{"formula": "chalcopyrite CuTlSe2", "xc": "MACE-MPA-0 (machine-learned potential)", "volume [Å³ per atom]": 27, "measured": "volume = 24.81 Å³/atom (diffraction)"}
{"formula": "ZnTe", "xc": "r2SCAN meta-GGA", "volume [Å³ per atom]": 29, "measured": "volume = 28.22 Å³/atom (diffraction)"}
{"formula": "ordered Al0.5In0.5P0.25As0.5Sb0.25", "sg": "#65", "xc": "DFT (PBEsol)", "volume [Å³ per atom]": 21}
{"formula": "ordered CdS0.75Se0.25", "sg": "#156", "xc": "Stillinger-Weber (force field)", "volume [Å³ per atom]": 26}
{"formula": "ordered W0.8Mo0.2", "sg": "#12", "xc": "DFT (PBEsol)", "volume [Å³ per atom]": 16}
{"formula": "TiMoSi4", "sg": "#22", "xc": "DFT (PBE)", "volume [Å³ per atom]": 14}
{"formula": "Mg4ZrGeO8", "sg": "I-4", "xc": "r2SCAN meta-GGA", "volume [Å³ per atom]": 13}
{"formula": "tetragonal perovskite SrHfO3", "xc": "r2SCAN meta-GGA", "volume [Å³ per atom]": 14}
{"formula": "Hg2ZnS2Se", "sg": "#156", "xc": "DFT (PBE)", "volume [Å³ per atom]": 26}
{"formula": "YNbO4", "sg": "#13", "xc": "DFT (PBEsol)", "volume [Å³ per atom]": 12, "measured": "YNbO4 (C2/c): volume = 12.22 Å³/atom (diffraction)"}
{"formula": "CsRbPt3S4", "sg": "#42", "xc": "DFT (PBEsol)", "volume [Å³ per atom]": 26}
{"formula": "TaVNbTe6", "sg": "#8", "xc": "MACE-MPA-0 (machine-learned potential)", "volume [Å³ per atom]": 27}